ordered W0.5Mo0.5SeTe in Cm, 2D sheet, layer number N = 1 by DFT (LDA) => ionization energy 5.2 eV
zirconium sulfide ZrS2 in P21/c, (010) facet, 9.5-Å-thick slab by PBE0@PBE => ionization energy 5.0 eV; vs expt.: ZrS2 (P-3m1): ionisation energy = 6.9 eV (single crystal, (001) face, photoemission threshold)
ordered Sc0.5In0.5N in P4/mmm, (110) facet, 9.1-Å-thick slab by DFT-PBEsol => ionization energy 3.9 eV
ordered W0.5Mo0.5S2 in Pmmn, 2D sheet, layer number N = 1 by DFT (LDA) => ionization energy 6.1 eV
HfZrPtS6, sheet by DFT (LDA) => ionization energy 6.4 eV
vacancy-ordered double perovskite Rb2TeCl6 in Fm-3m, (111) surface, 18.3 Å film by LAK => ionization energy 6.3 eV
ordered Hf0.5Ti0.5O2 in I-4m2, (100) facet, 3.9-Å-thick slab by DFT (LDA) => ionization energy 7.5 eV
strontium calcium bismuth oxide Sr2Ca2Bi2O in Imm2, (100) facet, 9.6-Å-thick slab by hybrid DFT (HSE06) => ionization energy 3.2 eV